crystal; symmetry; experiment; functional; result
Tl2SmErS4; P2/m; -; r2SCAN+rVV10 shifted to the HSE06 gap; "refractive index at long wavelengths 2.59; electronic permittivity 6.69; refractive index at 589 nm 2.77; birefringence at long wavelengths 0.070; birefringence at 589 nm 0.088; onset of direct absorption at 1 per μm 3.15 eV"
NaSr2AlP3; C2/m, no. 12; -; r2SCAN shifted to the HSE06 gap; "refractive index at long wavelengths 2.67; electronic permittivity 7.14; refractive index at 589 nm 3.00; birefringence at long wavelengths 0.144; birefringence at 589 nm 0.236; onset of direct absorption at 1 per μm 2.03 eV"
ZnAlF5; Immm, no. 71; -; r2SCAN shifted to the HSE06 gap; "refractive index at long wavelengths 1.42; electronic permittivity 2.01; refractive index at 589 nm 1.42; birefringence at long wavelengths 0.019; birefringence at 589 nm 0.020; Abbe number 110"
C13H10N2O; P21; -; r2SCAN+rVV10 shifted to the HSE06 gap; "refractive index at long wavelengths 1.94; electronic permittivity 3.78; refractive index at 589 nm 2.05; birefringence at long wavelengths 0.647; birefringence at 589 nm 0.790; Abbe number 11"
C12H14Cl4N2O2U; P-1; -; r2SCAN shifted to the HSE06 gap + SOC; "refractive index at long wavelengths 1.73; electronic permittivity 2.99; refractive index at 589 nm 1.76; birefringence at long wavelengths 0.217; birefringence at 589 nm 0.240; Abbe number 32"
wurtzite LiBr; -; LiBr (Fm-3m): refractive index = 1.784 (at 589 nm, 298 K), electronic permittivity = 3.2 (from n squared); r2SCAN shifted to the HSE06 gap; "refractive index at long wavelengths 1.66; electronic permittivity 2.75; refractive index at 589 nm 1.68; birefringence at long wavelengths 0.005; birefringence at 589 nm 0.006; Abbe number 40"
red lead (Pb3O4); -; refractive index = 2.42 (at 671 nm, mineralogical index in lithium light), size of the birefringence = 0.01 (tetragonal, at 589 nm); r2SCAN shifted to the HSE06 gap; "refractive index at long wavelengths 2.26; electronic permittivity 5.12; refractive index at 589 nm 2.47; birefringence at long wavelengths 0.008; birefringence at 589 nm 0.103; onset of direct absorption at 1 per μm 2.18 eV"
MnHPO3; P21/c; -; r2SCAN+U shifted to the HSE06 gap; "refractive index at long wavelengths 1.67; electronic permittivity 2.79; refractive index at 589 nm 1.69; birefringence at long wavelengths 0.019; birefringence at 589 nm 0.020; Abbe number 57"
SrCuScSeS2; Cmcm; -; r2SCAN shifted to the HSE06 gap; "refractive index at long wavelengths 2.58; electronic permittivity 6.64; refractive index at 589 nm 2.82; birefringence at long wavelengths 0.183; birefringence at 589 nm 0.272; onset of direct absorption at 1 per μm 2.43 eV"
WSe2; P-6m2, no. 187; "WSe2 (P63/mmc): refractive index = 4.5; WSe2 (layered, uniaxial, P63/mmc): size of the birefringence = 1.34 (at 1550 nm, optically negative, spectroscopic ellipsometry)"; r2SCAN shifted to the HSE06 gap + SOC; "refractive index at long wavelengths 3.27; electronic permittivity 10.7; refractive index at 589 nm 3.82; birefringence at long wavelengths 0.744; birefringence at 589 nm 1.254; onset of direct absorption at 1 per μm 1.71 eV"
Ba8AuBi5; I-4; -; r2SCAN shifted to the HSE06 gap + SOC; "refractive index at long wavelengths 3.66; electronic permittivity 13.4; refractive index at 589 nm 3.07; birefringence at long wavelengths 0.324; birefringence at 589 nm 0.017; onset of direct absorption at 1 per μm 0.71 eV"
CsRe3S4Br2; P21/c, no. 14; -; r2SCAN+rVV10 shifted to the HSE06 gap; "refractive index at long wavelengths 2.60; electronic permittivity 6.75; refractive index at 589 nm 2.83; birefringence at long wavelengths 0.117; birefringence at 589 nm 0.197; Abbe number 7.4"
C9H6Cd2Cl3N7; P21, no. 4; -; r2SCAN+rVV10 shifted to the HSE06 gap; "refractive index at long wavelengths 1.82; electronic permittivity 3.32; refractive index at 589 nm 1.87; birefringence at long wavelengths 0.329; birefringence at 589 nm 0.384; Abbe number 22"
Ag4Ni3Sb2O10; C2/m; -; r2SCAN+U shifted to the HSE06 gap; "refractive index at long wavelengths 2.12; electronic permittivity 4.49; refractive index at 589 nm 2.20; birefringence at long wavelengths 0.069; birefringence at 589 nm 0.084; onset of direct absorption at 1 per μm 3.42 eV"
Ba2CaSnSe4; P2/m; -; r2SCAN+rVV10 shifted to the HSE06 gap; "refractive index at long wavelengths 2.59; electronic permittivity 6.70; refractive index at 589 nm 2.86; birefringence at long wavelengths 0.051; birefringence at 589 nm 0.069; onset of direct absorption at 1 per μm 2.52 eV"
Li2PbNpO6; R3, no. 146; -; r2SCAN shifted to the HSE06 gap; "refractive index at long wavelengths 2.17; electronic permittivity 4.69; refractive index at 589 nm 2.24; birefringence at long wavelengths 0.010; birefringence at 589 nm 0.010; Abbe number 21"